Calculated properties

W3Cr5 (space group No. 38) | PBEsol | computed band gap: 0.00 eV
Cu4Hg8AuGa3S16 (space group I-4) | HSE06 | computed band gap: 0.00 eV
Ti15ReS32 (space group No. 8) | HSE06 | computed band gap: 0.50 eV
Al16SnSi7Se8 (space group I-4) | r2SCANh | computed band gap: 1.67 eV
CaPdF6 (space group No. 148) | HSE06 | computed band gap: 4.49 eV
Ca2ZrTiGe2O10 (space group No. 2) | r2SCAN | computed band gap: 3.64 eV
BaCu2O2 (space group No. 141) | an optimally tuned hybrid with spin-orbit coupling | computed band gap: 2.99 eV
Sr2ZnMoO6 (space group No. 14) | r2SCAN | computed band gap: 2.55 eV [lab value: Sr2ZnMoO6 (I4/m): band gap 2.7 eV (powder, diffuse reflectance)]
HgIn4P4S (space group No. 160) | an optimally tuned hybrid with spin-orbit coupling | computed band gap: 1.13 eV
InGeTe (space group No. 166) | HSE06 | computed band gap: 0.00 eV
YbNiSb (space group No. 216) | HSE06 | computed band gap: 0.00 eV
Mg2HgZnSe4 (space group I-42m) | r2SCAN+rVV10 | computed band gap: 1.61 eV
KPrF4 (space group No. 62) | r2SCAN+rVV10 (remark: 4f levels left out) | computed band gap: 8.10 eV
Ba3Y4O9 (space group No. 146) | HSE06 | computed band gap: 5.18 eV [lab value: band gap 5.59 eV (powder, diffuse reflectance)]
RuO4 (space group No. 218) | r2SCAN | computed band gap: 2.76 eV
PbTiO4 (space group No. 85) | G0W0 with spin-orbit coupling | computed band gap: 3.13 eV
GaPSe4 (space group No. 112) | HSE06 | computed band gap: 2.18 eV
La4S2Cl3 (space group No. 164) | r2SCAN+rVV10 | computed band gap: 0.00 eV
AgCd2InS4 (space group No. 8) | DD-RSH-CAM with spin-orbit coupling | computed band gap: 1.76 eV
RbBeBr3 (space group No. 12) | HSE06 | computed band gap: 5.98 eV
Na3W2N5 (space group No. 80) | an optimally tuned hybrid with spin-orbit coupling | computed band gap: 3.57 eV
Ca2CrO4 (space group No. 33) | r2SCAN+U | computed band gap: 1.82 eV
NaPm3Se4 (space group No. 221) | HSE06 (remark: 4f levels left out) | computed band gap: 0.00 eV
KNaSe (space group Pnma) | HSE06 | computed band gap: 3.13 eV